## Th₂SbN₂ (I4/mmm)
r2SCAN+rVV10 results
volume: 23 Å³/atom
experiment: volume 22.25 Å³/atom (diffraction)

## lanthanum zirconium nitride La₄ZrN₅ (I4)
DFT (PBEsol) results
volume: 17 Å³/atom

## titanium tungsten oxide TiW₂O₈ (C2/m)
r2SCAN+rVV10 results
volume: 13 Å³/atom

## SiTe (Cmc21)
r2SCAN+rVV10 results
volume: 29 Å³/atom

## HfZrC2 (R-3m)
DFT (r2SCAN) results
volume: 13 Å³/atom

## Mg₂Pd₃Au intermetallic (P4/mmm)
DFT (r2SCAN) results
volume: 16 Å³/atom

## MnCuAl₂ intermetallic (P4/mmm)
DFT (r2SCAN) results
volume: 13 Å³/atom

## barium cadmium oxide BaCd₂O₃ (Immm)
DFT (r2SCAN) results
volume: 16 Å³/atom

## Ba8In2Ga (C2/m)
DFT (r2SCAN) results
volume: 46 Å³/atom

## Zr2CSb (P63/mmc)
DFT (r2SCAN) results
volume: 18 Å³/atom

## Sr₃ZnAl₄ intermetallic (Pmmn)
DFT (r2SCAN) results
volume: 28 Å³/atom

## SmCuIn₂ intermetallic (I4/mmm)
DFT (r2SCAN) results
volume: 22 Å³/atom

## Mg2CdZn2Se5 (Imm2)
r2SCAN+rVV10 results
volume: 25 Å³/atom

## lithium barium arsenide Li₄Ba₃As₄ (Immm)
DFT (r2SCAN) results
volume: 24 Å³/atom

## BaPd₂Cd₉ intermetallic (I4₁/amd)
DFT (r2SCAN) results
volume: 22 Å³/atom

## CaBi2O6 (P-31m)
DFT (r2SCAN) results
volume: 15 Å³/atom